Computed values

orthorhombic LaTaO₄; r2SCAN; unit-cell parameter a 3.956 Å; length of lattice vector b 14.73 Å; lattice parameter c 5.646 Å; mass per unit volume 7.749 g/cm3; avg. NN distance rNN 2.024 Å; minimum first-shell coordination distance d_min of Ta 1.903 Å [experiment: a = 3.948, b = 14.688, c = 5.679 Å (diffraction, on the paper's own axes)]